formula, space group, system, experiment, functional, remark, result
Ti2Ni2Ga, Cmmm, -, -, r2SCAN, -, density of states within about 0.2 eV of the Fermi energy 0.827 states/eV per atom; Drude plasma energy ħω_p averaged over directions 4.356 eV; direction-averaged ρλ 9.643 10⁻¹⁶ Ω m²
orthorhombic barium difluoride, -, -, "BaF2 (fluorite, Fm-3m): highest zone-centre phonon 240.9 cm⁻¹ (single crystal, 300 K, Raman spectroscopy)", r2SCAN, without LO-TO splitting, highest Γ-point phonon frequency 339 cm^-1
Nb2Ni3RhAl6, I4mm, under 5 GPa pressure, -, PBEsol, -, density of states within about 0.4 eV of the Fermi energy 0.468 states/eV per atom
Ga2S2Te, Cc, under uniaxial strain of +3% in the [100] direction, -, LDA, -, average volume per atom 24.7 Å^3/atom
MgZnO2, P4/mmm, -, -, r2SCAN, -, lattice parameter a 3.001 Å; unit-cell parameter c 4.234 Å; mass per unit volume 5.300 g/cm³; mean nearest-neighbour distance 2.117 Å; smallest first-neighbour distance of oxygen 2.117 Å; longest O bond length in the first coordination shell 2.122 Å
Y3As2Bi, P-3m1, under biaxial strain of +0.8% in the (0001) plane, -, PBEsol, without LO-TO splitting, highest Γ-point phonon frequency 197 cm^-1
Rb2TeSOF4, Cm, -, -, OFR2, -, average volume per atom 19.5 Å^3/atom
TaIr2Cu, I4/mmm, under biaxial strain of +1.6% in the (001) plane, -, PET-MAD-S 1.6 (machine-learned potential), -, min. optical phonon freq. at Γ (imag. as negative) 132.9 cm^-1
TiNbCu2Si4, P4mm, -, -, r2SCAN, -, room-temperature resistivity 19.3 μΩ·cm
MgCdSTe, P3m1, -, -, HSE06, -, computed electronic band gap 1.56 eV
Cd5Se2Te3, R3m, -, -, r2SCAN, -, lattice parameter a 4.520 Å; unit-cell parameter c 55.28 Å; mass per unit volume 5.617 g/cm³; mean nearest-neighbour distance 2.739 Å
ZnGaAlSeS2Te, P1, -, -, PBEsol, -, bulk modulus K 44 GPa
Cu2InAlS4, I-42m, under uniaxial strain of -4.5% in the [001] direction, -, HISS, -, computed lowest direct bandgap 2.362 eV; strain-induced change in total energy 7.055 meV atom⁻¹; uniaxial stress (tension positive) -2.437 GPa
Y2Pt3Cu, R-3m, at the lattice parameters of Y2Ru3Cu, -, r2SCAN, -, ρ0λ along c 8.970 10⁻¹⁶ Ω m²
Ca2GaAl, R3m, -, -, rVV10, -, average volume per atom 29.7 Å^3/atom
RuRh3, I4/mmm, -, -, optPBE-vdW, -, density of states within about 0.2 eV of the Fermi energy 1.304 states/eV per atom; average Fermi velocity 4.602 10⁵ m/s
NaScAg2Cl6, R3, -, -, HSEsol+SOC, -, computed electronic band gap 4.24 eV
Sr2CaZn, P4mm, -, -, HISS, -, density of states within about 0.2 eV of the Fermi energy 0.990 states/eV per atom; average Fermi velocity 2.786 10⁵ m/s
ZnSnS2, C2/m, -, -, HSE06, -, computed electronic band gap 0.44 eV
LiLaS2, I41/amd, -, -, PBEsol, -, ε(0) 47.5
MoIrSi, Imma, -, -, PBEsol, without LO-TO splitting, highest Γ-point phonon frequency 409 cm^-1
Au3CuAg2, C2/m, +1.5% uniaxial strain along [010], -, WC, -, computed electronic band gap 0.00 eV
Al2AsSb, C222, -, -, PET-OMat-S (machine-learned potential), -, average volume per atom 26.7 Å^3/atom
KBa2SbO5, Immm, -, -, r2SCAN, -, mass per unit volume 5.422 g/cm³; mean nearest-neighbour distance 2.262 Å; lattice parameter a 4.091 Å; lattice constant b 6.416 Å; unit-cell parameter c 12.03 Å; mean Sb-site bond distance (CN = 6) 2.015 Å